Computed values

Within r²SCAN, inverse Heusler GaFeTi2 (+2.4% uniaxial strain along [111]) is found to have a volume of 14 Å³/atom.

Sr6CSeCl6 in P4/mmm, No. 123 was studied in r²SCAN, where its volume equals 30 Å³/atom.

CuAuK2Te2 in C2/m, No. 12 was studied in LDA, where its volume equals 31 Å³/atom.

C2H6Zn in P2_1/c, No. 14 (at 3 GPa) was studied in r2SCAN+rVV10, where its volume equals 8 Å³/atom. As measured, C2H6Zn (P21/c) at ambient pressure has a volume of 10.61 Å³/atom (150 K, diffraction).

Within MACE-MPA-0 (machine-learned potential), CrTiP in P-62m, No. 189 is found to have a volume of 13 Å³/atom. When it is measured, the volume is 12.96 Å³/atom (diffraction).

Within PBEsol, Ca2Ni6Cu3Ag in Imm2 (+1.5% uniaxial strain along [001]) is found to have a volume of 14 Å³/atom.

C12H8N2Te4 in P-1, No. 2 (at 1 GPa) was studied in HSE06+D3(BJ), where its volume equals 12 Å³/atom.

PtZnF6 in P-31c, No. 163 was studied in SevenNet-0 (machine-learned potential), where its volume equals 13 Å³/atom. Experimentally, PtZnF6 (R-3) has a volume of 12.37 Å³/atom (diffraction).